{"compound": "Ni₂VSi₂", "space_group": "I4/mmm", "method": "hybrid DFT (HSE06)", "electronic density of states near the Fermi level (within about 0.2 eV) [states/eV per atom]": 0.253, "spin polarization near the Fermi level [%]": -34.53, "largest on-site spin moment [Bohr magnetons]": 1.360}
{"compound": "MnCoNi4", "space_group": "Pmmm", "method": "DFT (r2SCAN)", "electronic density of states near the Fermi level (within about 0.2 eV) [states/eV per atom]": 0.838, "spin polarization near the Fermi level [%]": -63.29, "largest on-site spin moment [Bohr magnetons]": 3.607}
{"compound": "B2 WMo", "method": "DFT (r2SCAN)", "electronic density of states near the Fermi level (within about 0.2 eV) [states/eV per atom]": 0.468, "mean carrier speed at the Fermi energy [10⁵ m/s]": 6.597}
{"compound": "D03 triiron aluminide", "system": "-1% biaxial strain parallel to (111)", "measured": "unstrained Fe3Al (Fm-3m): ordered moment = 2.18 μB (for Fe, the larger of two Fe sites' moments)", "method": "hybrid DFT (HSE06)", "electronic density of states near the Fermi level (within about 0.2 eV) [states/eV per atom]": 0.436, "spin polarization near the Fermi level [%]": -46.46, "largest on-site spin moment [Bohr magnetons]": 2.901}
{"compound": "NbRuSi", "space_group": "P-62m", "method": "DFT-PBEsol", "electronic density of states near the Fermi level (within about 0.2 eV) [states/eV per atom]": 0.730}
{"compound": "Ni₃CoCa₂P₄", "space_group": "P4̄m2", "method": "DFT (r2SCAN)", "electronic density of states near the Fermi level (within about 0.2 eV) [states/eV per atom]": 0.458, "spin polarization near the Fermi level [%]": -7.40, "largest on-site spin moment [Bohr magnetons]": 1.216}
{"compound": "Fe6PtPdMn2", "space_group": "P4mm", "method": "DFT-PBEsol", "remark": "doubtful", "electronic density of states near the Fermi level (within about 0.2 eV) [states/eV per atom]": 1.000, "spin polarization near the Fermi level [%]": -10.00, "largest on-site spin moment [Bohr magnetons]": 2.717}
{"compound": "NiLa₂O₄", "space_group": "I4/mmm", "system": "-1% biaxial strain parallel to (001)", "measured": "unstrained NiLa2O4 (phase not stated): ordered moment = 1.68 μB (for Ni, neutron diffraction)", "method": "DFT (r2SCAN)", "electronic density of states near the Fermi level (within about 0.2 eV) [states/eV per atom]": 0.061, "spin polarization near the Fermi level [%]": 6.32, "largest on-site spin moment [Bohr magnetons]": 1.640, "strain-induced change in total energy [meV atom⁻¹]": 2.359, "average in-plane stress (tensile positive) [GPa]": -2.499}
{"compound": "TiW₂Si₂C₅", "space_group": "P3m1", "method": "DFT (LDA)", "remark": "doubtful: the average over energy may be far from the value at the Fermi level itself, and can even change the other way", "electronic density of states near the Fermi level (within about 0.2 eV) [states/eV per atom]": 0.513}
{"compound": "TaW₅", "space_group": "P4/mmm", "system": "+2% biaxial strain parallel to (001)", "method": "rev-vdW-DF2", "electronic density of states near the Fermi level (within about 0.2 eV) [states/eV per atom]": 0.399}
{"compound": "GaMg", "space_group": "C2/m", "system": "+0.8% uniaxial strain parallel to [001]", "method": "DFT (r2SCAN)", "remark": "doubtful: the cells may differ in a second way, such as a distortion that only some of them made, so their differences needn't come from the stated change", "electronic density of states near the Fermi level (within about 0.2 eV) [states/eV per atom]": 0.342, "mean carrier speed at the Fermi energy [10⁵ m/s]": 10.88, "strain-induced change in total energy [meV atom⁻¹]": -0.118, "uniaxial stress σ (positive in tension) [GPa]": 0.048}
{"compound": "Al₄Ni₃Pt", "space_group": "Im3̄m", "method": "PBEsol+SOC", "electronic density of states near the Fermi level (within about 0.2 eV) [states/eV per atom]": 0.399}